PtCu (Cmmm)
functional: GGA-PBE
volume: 14 Å³/atom

beta1-trinickel silicide
functional: GGA-PBEsol
volume: 10 Å³/atom

chalcopyrite-type CuPN2
functional: PET-MAD-S 1.6 (machine-learned potential)
volume: 10 Å³/atom

In5As2Sb3 (R3m), at 2 GPa
functional: GGA-PBE
volume: 32 Å³/atom

delafossite AgInO2 (R-3m), -3.6% biaxial strain in the (10-10) plane
functional: GGA-PBEsol
volume: 14 Å³/atom
lab value: unstrained AgInO2 (R-3m): volume 14.63 Å³/atom (diffraction)

ZrMoN2 (P-6m2)
functional: GGA-PBEsol
volume: 11 Å³/atom

Ca2FeSbO6 (P21/m)
functional: MACE-MPA-0 (machine-learned potential)
remark: not the ground state
volume: 12 Å³/atom

TaNbN2 (Pmm2)
functional: r2SCAN meta-GGA
volume: 11 Å³/atom

K2TaNbO6 (R3m)
functional: PW91
volume: 13 Å³/atom

wurtzite aluminum monophosphide (P6_3mc)
functional: AM05
volume: 21 Å³/atom

Si4GeSn3 (Cm), +1% uniaxial strain along [100]
functional: GGA-PBEsol
volume: 25 Å³/atom

GaAlNSb (R3m)
functional: PBE+D3(BJ)
volume: 18 Å³/atom

Sn2STe (P4/mmm)
functional: SevenNet-l3i5 (machine-learned potential)
volume: 29 Å³/atom

BeSiN2 (beryllium silicon nitride) (P3m1)
functional: PET-OMat-S (machine-learned potential)
volume: 9 Å³/atom
lab value: BeSiN2 (Pna21): volume 8.36 Å³/atom (diffraction)

Sn3N4 (P31c)
functional: GGA-PBE
volume: 18 Å³/atom

Hf2GeSi3 (C2)
functional: GGA-PBEsol
volume: 16 Å³/atom